At the WC level, wurtzite HgTe shows a Voigt–Reuss–Hill shear modulus of 13.43 GPa, an isotropic Young's modulus in the Voigt–Reuss–Hill (VRH) scheme of 36.36 GPa, a stiffness matrix element C11 of 60.50 GPa, a stiffness matrix element C12 of 35.46 GPa, a stiffness matrix element C13 of 27.42 GPa and a stiffness matrix element C33 of 72.14 GPa. Measurements on HgTe (F-43m) find a shear modulus of 14.7 GPa and a Young's modulus of 39.4 GPa (290 K, Hill average from single-crystal stiffnesses).
At the MACE-MPA-0 (machine-learned potential) level, FeGeRhTi (space group F4̄3m, cubic) shows a Voigt–Reuss–Hill shear modulus of 62.61 GPa, an isotropic Young's modulus in the Voigt–Reuss–Hill (VRH) scheme of 171.2 GPa, a stiffness matrix element C11 of 264.1 GPa, a stiffness matrix element C12 of 189.9 GPa, a stiffness matrix element C44 of 88.90 GPa and a Poisson's ratio (Voigt–Reuss–Hill average) of 0.367.
At the MACE-MPA-0 (machine-learned potential) level, CoCrFe₂ (space group I4̄m2, tetragonal) shows a Voigt–Reuss–Hill shear modulus of 64.91 GPa, an isotropic Young's modulus in the Voigt–Reuss–Hill (VRH) scheme of 167.9 GPa, a stiffness matrix element C11 of 167.4 GPa, a stiffness matrix element C12 of 140.1 GPa, a stiffness matrix element C13 of 105.7 GPa and a stiffness matrix element C33 of 181.2 GPa.
At the MACE-MPA-0 (machine-learned potential) level, Co₃Ru₃TiW (space group P4̄m2, tetragonal) shows a Voigt–Reuss–Hill shear modulus of 110.6 GPa, an isotropic Young's modulus in the Voigt–Reuss–Hill (VRH) scheme of 289.2 GPa, a stiffness matrix element C11 of 333.1 GPa, a stiffness matrix element C12 of 194.7 GPa, a stiffness matrix element C13 of 206.3 GPa and a stiffness matrix element C33 of 385.2 GPa.
According to MACE-MPA-0 (machine-learned potential), Ca₂Mg₂Se₅Sn (space group I4mm, tetragonal) has a Voigt–Reuss–Hill shear modulus of 24.70 GPa, an isotropic Young's modulus in the Voigt–Reuss–Hill (VRH) scheme of 63.47 GPa, a stiffness matrix element C11 of 87.24 GPa, a stiffness matrix element C12 of 33.54 GPa, a stiffness matrix element C13 of 26.37 GPa and a stiffness matrix element C33 of 95.46 GPa.
According to MACE-MPA-0 (machine-learned potential), Ge₃Se₁₂Sn₂Ti (space group P1, triclinic) has a Voigt–Reuss–Hill shear modulus of 7.94 GPa, an isotropic Young's modulus in the Voigt–Reuss–Hill (VRH) scheme of 19.79 GPa, a Poisson's ratio (Voigt–Reuss–Hill average) of 0.245, a longitudinal acoustic velocity (polycrystalline average) of 2.324 km/s, a shear sound speed (polycrystalline) of 1.350 km/s and a Debye characteristic temperature from elastic data of 142.4 K.
According to MACE-MPA-0 (machine-learned potential), La2HfN2S2 (space group I4/mmm) has a Voigt–Reuss–Hill shear modulus of 55.00 GPa, an isotropic Young's modulus in the Voigt–Reuss–Hill (VRH) scheme of 139.1 GPa, a stiffness matrix element C11 of 226.9 GPa, a stiffness matrix element C12 of 79.71 GPa, a stiffness matrix element C13 of 50.82 GPa and a stiffness matrix element C33 of 122.1 GPa.
According to MEAM (force field), Co₃Fe₅Mn₂ (space group P2/m, monoclinic) has a Voigt–Reuss–Hill shear modulus of 63.63 GPa, an isotropic Young's modulus in the Voigt–Reuss–Hill (VRH) scheme of 172.0 GPa, a Poisson's ratio (Voigt–Reuss–Hill average) of 0.351, a longitudinal acoustic velocity (polycrystalline average) of 5.888 km/s, a shear sound speed (polycrystalline) of 2.818 km/s and a Debye characteristic temperature from elastic data of 415.3 K.
According to MACE-MPA-0 (machine-learned potential), CsNa2As (space group R-3m) has a Voigt–Reuss–Hill shear modulus of 9.15 GPa, an isotropic Young's modulus in the Voigt–Reuss–Hill (VRH) scheme of 21.42 GPa, an energy per atom referenced to the Pmmn structure of 21.09 meV/atom, a Poisson's ratio (Voigt–Reuss–Hill average) of 0.171, a longitudinal acoustic velocity (polycrystalline average) of 2.787 km/s and a shear sound speed (polycrystalline) of 1.756 km/s.
According to SevenNet-0 (machine-learned potential), PdSbSr (space group P6₃/mmc, hexagonal) has a Voigt–Reuss–Hill shear modulus of 18.51 GPa, an isotropic Young's modulus in the Voigt–Reuss–Hill (VRH) scheme of 49.89 GPa, a stiffness matrix element C11 of 105.3 GPa, a stiffness matrix element C12 of 67.83 GPa, a stiffness matrix element C13 of 31.22 GPa and a stiffness matrix element C33 of 59.60 GPa.
At the PET-OMAD-S (machine-learned potential) level, BGaIn₂N₄ (space group I4̄2m, tetragonal) shows a Voigt–Reuss–Hill shear modulus of 90.86 GPa, an isotropic Young's modulus in the Voigt–Reuss–Hill (VRH) scheme of 233.2 GPa, a stiffness matrix element C11 of 253.9 GPa, a stiffness matrix element C12 of 132.5 GPa, a stiffness matrix element C13 of 142.3 GPa and a stiffness matrix element C33 of 277.3 GPa.
At the MACE-MPA-0 (machine-learned potential) level, UPtSn (space group F-43m) shows a Voigt–Reuss–Hill shear modulus of 38.57 GPa, an isotropic Young's modulus in the Voigt–Reuss–Hill (VRH) scheme of 102.7 GPa, a stiffness matrix element C11 of 149.8 GPa, a stiffness matrix element C12 of 77.57 GPa, a stiffness matrix element C44 of 40.28 GPa and a Poisson's ratio (Voigt–Reuss–Hill average) of 0.332.
According to PET-OMat-S (machine-learned potential), Co₂Ge₂W (space group I4/mmm, tetragonal) has a Voigt–Reuss–Hill shear modulus of 36.30 GPa, an isotropic Young's modulus in the Voigt–Reuss–Hill (VRH) scheme of 102.6 GPa, a stiffness matrix element C11 of 230.3 GPa, a stiffness matrix element C12 of 192.7 GPa, a stiffness matrix element C13 of 153.4 GPa and a stiffness matrix element C33 of 310.4 GPa.
According to MACE-MPA-0 (machine-learned potential), GaMnPd₂ (space group Fm3̄m, cubic) has a Voigt–Reuss–Hill shear modulus of 22.87 GPa, an isotropic Young's modulus in the Voigt–Reuss–Hill (VRH) scheme of 65.34 GPa, a stiffness matrix element C11 of 153.2 GPa, a stiffness matrix element C12 of 152.0 GPa, a stiffness matrix element C44 of 73.54 GPa and a Poisson's ratio (Voigt–Reuss–Hill average) of 0.428.
At the SevenNet-0 (machine-learned potential) level, InPt₂Y₂ (space group P4/mbm, tetragonal) shows a Voigt–Reuss–Hill shear modulus of 24.89 GPa, an isotropic Young's modulus in the Voigt–Reuss–Hill (VRH) scheme of 68.87 GPa, a stiffness matrix element C11 of 123.6 GPa, a stiffness matrix element C12 of 88.51 GPa, a stiffness matrix element C13 of 85.97 GPa and a stiffness matrix element C33 of 118.6 GPa.
According to SevenNet-l3i5 (machine-learned potential), CoNi₂Ta (space group I4/mmm, tetragonal) has a Voigt–Reuss–Hill shear modulus of 51.39 GPa, an isotropic Young's modulus in the Voigt–Reuss–Hill (VRH) scheme of 142.0 GPa, an energy per atom referenced to the Amm2 structure of 35.32 meV/atom and a Poisson's ratio (Voigt–Reuss–Hill average) of 0.382.